{"formula": "ZrTi5O3", "sg": "P31m", "xc": "SevenNet-0 (machine-learned potential)", "lowest optical phonon frequency at Γ (imaginary shown as negative) [cm-1]": 132.2}
{"formula": "tetragonal CuHf₂H₂", "sg": "I4/mmm, tetragonal", "xc": "PBEsol", "remark": "without LO-TO splitting", "highest-frequency Γ mode without LO–TO splitting [cm-1]": 1210}
{"formula": "fcc Ag", "case": "uniaxial strain ε = +1% along [110]", "xc": "PBEsol", "theoretical E_gap [eV]": 0.00, "lab value": "unstrained Ag (Fm-3m): band gap 0 eV (a metal, no gap)"}
{"formula": "orthorhombic HgCs₂ClBr₃", "sg": "Immm, orthorhombic", "xc": "r2SCAN+rVV10+SOC", "cell volume per atom [Å³/atom]": 37.3}
{"formula": "chalcopyrite AlCuS₂", "case": "-1.5% (110) biaxial strain", "xc": "HISS", "remark": "without LO-TO splitting", "highest-frequency Γ mode without LO–TO splitting [cm-1]": 465, "lab value": "unstrained AlCuS2 (I-42d): highest zone-centre phonon 446 cm⁻¹ (single crystal, 300 K, Raman scattering)"}
{"formula": "half-Heusler PdGdSb", "xc": "PBEsol", "remark": "without LO-TO splitting", "highest-frequency Γ mode without LO–TO splitting [cm-1]": 147}
{"formula": "C", "sg": "Fd-3m", "xc": "PBEsol", "Voigt–Reuss–Hill shear modulus [GPa]": 526.7, "aggregate Young's modulus Y (VRH) [GPa]": 1137, "single-crystal elastic constant C11 [GPa]": 1069, "single-crystal elastic constant C12 [GPa]": 141.9, "single-crystal elastic constant C44 [GPa]": 573.7, "Poisson's ratio (Hill)": 0.080, "lab value": "shear modulus 535 GPa (diamond), Young's modulus 1000 GPa (diamond, type IIa), C11 1077 GPa (diamond, single crystal, 298 K), C12 125 GPa (cubic, single crystal), C44 577.4 GPa (diamond, single crystal, Brillouin scattering), Poisson's ratio 0.07 (diamond, CVD)"}
{"formula": "rhombohedral Al₂Ga₃P₂Sb₃", "sg": "R3m, rhombohedral", "case": "under +4.5% shear between [112̄0] and [11̄00]", "xc": "HISS", "theoretical direct band gap [eV]": 0.930, "strain energy [meV/atom]": 7.677, "shear stress [GPa]": 2.192}
{"formula": "antifluorite Mg₂C", "xc": "r2SCAN+D4", "cell volume per atom [Å³/atom]": 13.2}
{"formula": "CaPtMnSi2", "sg": "I-4m2", "xc": "r2SCAN+rVV10", "net magnetization [Bohr magnetons per atom]": 0.69}
{"formula": "monoclinic HgZn₂CoMg₂", "sg": "C2/m, monoclinic", "xc": "r2SCAN+rVV10", "DOS within ~0.2 eV of EF [states/eV per atom]": 0.467}
{"formula": "orthorhombic AlKRbF₅", "sg": "Pmmm, orthorhombic", "xc": "PBEsol", "bulk modulus B [GPa]": 28}
{"formula": "BaCu4As2", "sg": "Cmmm", "case": "on the lattice of BaCu4P2", "xc": "HSE06", "lowest optical phonon frequency at Γ (imaginary shown as negative) [cm-1]": 44.42}
{"formula": "orthorhombic WIrO₅", "sg": "Amm2, orthorhombic", "xc": "HSE06", "theoretical E_gap [eV]": 0.00}
{"formula": "orthorhombic Zr₄CN", "sg": "Cmmm, orthorhombic", "case": "-2% (010) biaxial strain", "xc": "HSEsol", "lowest optical phonon frequency at Γ (imaginary shown as negative) [cm-1]": 67.34}
{"formula": "monoclinic Sn₂Bi₂O₇", "sg": "C2/m, monoclinic", "xc": "PBEsol", "hole effective mass (harmonic mean over directions) [m₀]": 1.502}